We ran r²SCAN on the (100) surface of Ta4C3N (Pm-3m) (remark: on the TaC side of (100), N next to Ta, H to C and Ta) and found that its r2SCAN activation energy for dissociation of adsorbed NH3 is 1.12 eV, its kinetic barrier to dissociative adsorption of NH3 gas with the r2SCAN meta-GGA is 0.04 eV and its transition-state energy ETS for dissociative adsorption of NH3 (r²SCAN) is 0.041 eV. We ran evGW0 on Ruddlesden-Popper Sr2HfO4 (I4/mmm) and found that its calculated energy band gap is 6.16 eV. We ran r²SCAN on the (110) cubic Pt7Ge surface (No. 225) and found that its E_surf is 1.58 J m⁻². We ran the study of doping limits (r²SCAN, against HSE06's band edges) on tetragonal Ca3UN4 (No. 139) and found that its CBM energy minus n-type Fermi-level pinning energy is 0.30 eV and its p-type Fermi-level pinning energy above the valence-band maximum is 0.97 eV. We ran r²SCAN on tetragonal CoSn2 (No. 140) and found that its atomic volume is 18.1 Å^3/atom. As measured, CoSn2 (I4/mcm) has a volume of 18.42 Å³/atom (diffraction). We ran r²SCAN on rhombohedral Sc4CoNi2 (No. 166) and found that its formation energy from the elements is -0.32 eV/atom. We ran the study of adsorption in HSE06 (starting from r²SCAN+rVV10's structures) on the (100) orthorhombic Li2Tl2SnTe4 surface (No. 42) and found that its hydrogen adsorption energy calculated with the HSE06 hybrid functional is 1.18 eV. We ran r²SCAN on monoclinic CdSO3 (No. 14) and found that its net spin moment is 0.00 μB per atom. We ran PBEsol on tetragonal Sc2BC2 (No. 139) and found that its net spin moment is 0.00 μB per atom. When tetragonal KPd2P4 (No. 139) is calculated with r²SCAN, the atomic volume is 19.5 Å^3/atom. We ran r²SCAN+rVV10 on CaAuBi (P63mc) and found that its Wulff shape elongation is 1, its equilibrium morphology flatness is 1.133, its weighted surface energy γ̄ (Wulff shape) is 0.77 J m⁻², its 5 nm particle formation energy is -0.600 eV/atom and its sphericity of the Wulff shape is 0.95. We ran r²SCAN on tetragonal Sc2Ni3IrGe4 (No. 99) and found that its atomic volume is 15.4 Å^3/atom. We ran r²SCAN+rVV10 on the (100) monoclinic Cu2CdSnTe2S2 surface (No. 5) and found that its valence band maximum below the vacuum level is 4.94 eV. When a copper substitutional on magnesium in tetragonal MgBeSn2P4 (No. 82) is calculated with the study of a defect (r²SCAN, against HSE06's band edges), the ΔEf of the defect at midgap under optimal growth conditions for its formation is 0.35 eV and the mid-gap defect formation energy minimised over sites and allowed chemical potentials is 0.35 eV. We ran DD-r²SCANH with spin-orbit coupling on monoclinic GeAs (No. 12) and found that its Eg^dir − Eg (DD-r2SCANH) is 0.02 eV. We ran r²SCAN on cubic SrRuO3 and found that its atomic volume is 12.2 Å^3/atom. In the lab, SrRuO3 (Pnma) shows a volume of 12.08 Å³/atom (diffraction). We ran r²SCAN+rVV10 on rhombohedral Tb4Se3 (No. 166) (remark: 4f moments left out) and found that its net spin moment is 0.00 μB per atom. We ran r²SCAN on cubic LiZnP (No. 216) and found that its formation energy from the elements is -0.66 eV/atom. When ZnIn2PbP4 (I-42m) is calculated with QSGW, the QSGW direct band gap is 0.94 eV. When cubic Ca4Al6O12Te (No. 217) is calculated with r²SCAN, the K0 is 93 GPa. We ran r²SCAN on tetragonal Er5P4S (No. 87) (remark: 4f moments left out) and found that its net spin moment is 0.00 μB per atom. We ran r²SCAN on La5Sn4 (Pnma) and found that its density is 6.40 g/cc, its decomposition energy (negative if stable) is -1 meV/atom, its cohesive energy per atom is 4.56 eV/atom and its DOS(EF) is 0.32 per eV per atom. We ran r²SCAN+rVV10 on the (10-14) rhombohedral Pd3Se2 surface (No. 155) and found that its E_vac − EF is 5.23 eV. When orthorhombic Ca2La2O5 (No. 64) is calculated with r²SCAN, the ε_STH − ε_VBM is 1.94 eV and the self-trapping energy for holes is 0.572 eV. When the (212) surface of TiCdAl2 (P4/mmm) is calculated with r²SCAN, the E_vac − EF is 4.21 eV. We ran r²SCAN on the (210) tetragonal Ti2NbSi surface (No. 86) and found that its E_vac − EF is 4.08 eV. We ran r²SCAN on CaLa2SnO6 (R-3) and found that its density is 6.11 g/cc, its decomposition energy (negative if stable) is 32 meV/atom and its cohesive energy per atom is 6.11 eV/atom. When the (023) orthorhombic Ti3PtC surface (No. 63) is calculated with r²SCAN, the E_surf is 2.25 J m⁻². We ran r²SCAN+rVV10 on the (100) surface of PbZrO4 (Cmmm) and found that its valence band maximum below the vacuum level is 7.58 eV. When K2CuCl5 (I4mm) is calculated with r²SCAN+rVV10, the formation energy from the elements is -1.46 eV/atom. When the (110) tetragonal SrNd2Se4 surface (No. 122) is calculated with r²SCAN+rVV10, the E_surf is 0.87 J m⁻². When the (301) tetragonal Pt8Ge surface (No. 139) is calculated with BEEF-vdW, on RPBE's structures, the H adsorption energy (BEEF-vdW) is -0.26 eV, the adsorption energy ΔE_ads of OOH calculated with the BEEF-vdW functional is 3.73 eV and the hydrogen adsorption energy minus OOH adsorption energy calculated with the BEEF-vdW functional is -3.99 eV.